DFT results

delta-Ni5Ga3 | PBE | mean density of states in a window of roughly ±0.2 eV centred on EF 0.467 states/eV per atom
GeTe (P63/mmc) | LDA (remark: doubtful) | mean density of states in a window of roughly ±0.4 eV centred on EF 0.195 states/eV per atom
B2 CoAl (Pm-3m) | r2SCAN | volume 11.3 Å^3/atom
copper dialuminide (#164) | r2SCAN | computed band-gap energy 0.00 eV; vs expt.: CuAl2 (CuAl2 type, I4/mcm): band gap 0 eV (a metal, no gap)
ZrSi2O6 (#21), at p = 2 GPa | CHGNet 0.3.0 (machine-learned potential) | volume 17.2 Å^3/atom
AgCuClBr (P3m1) | PBE | computed band-gap energy 0.70 eV
BiSbSeTe2 (#160), under biaxial strain of +1.2% in the (0001) plane | PBE0@PBE (remark: doubtful: the step to a band edge, which was taken from another method's bands, may not hold here) | computed minimum direct band gap 0.315 eV
LaTiTaO6 (#33), under biaxial strain of -2.25% in the (001) plane | TPSS | mh* (harmonic average over directions) 2.009 m₀
RuNiSi4 (R-3m), at 6 GPa | PET-OMat-S (machine-learned potential) | volume 13.8 Å^3/atom
calcium fluoride (#136) | HSE06@PBE | computed band-gap energy 8.92 eV; vs expt.: CaF2 (Fm-3m): band gap 12.0 eV
beta-tin nitride (#176) | r2SCAN | elastic constant C33 274.2 GPa | elastic constant C44 35.81 GPa | Poisson's ratio from the Hill-averaged bulk and shear moduli 0.362 | empirical Vickers hardness estimate 5.792 GPa | polycrystalline longitudinal sound velocity 5.489 km s⁻¹ | transverse sound velocity vt of the polycrystalline aggregate 2.556 km s⁻¹; vs expt.: Sn3N4 (Fd-3m): Vickers hardness 11 GPa (load 1 N)
HfGeN2 (P4/mmm) | PBE | formation energy per atom -0.52 eV/atom
Ca3Ag3PBi2 (#174) | LDA | volume 22.5 Å^3/atom
LiTi3O4 (Cmmm), at 10 GPa | LDA | mean density of states in a window of roughly ±0.2 eV centred on EF 0.409 states/eV per atom
BaSrHf2O6 (P4/mmm), -1% uniaxial strain along [010] | SevenNet-0 (machine-learned potential) | strain energy 1.077 meV atom⁻¹ | uniaxial tensile stress (negative in compression) -2.373 GPa
CsBrF (I4/mmm), -0.75% biaxial strain in the (001) plane | PBE | electron effective mass 1.46 m₀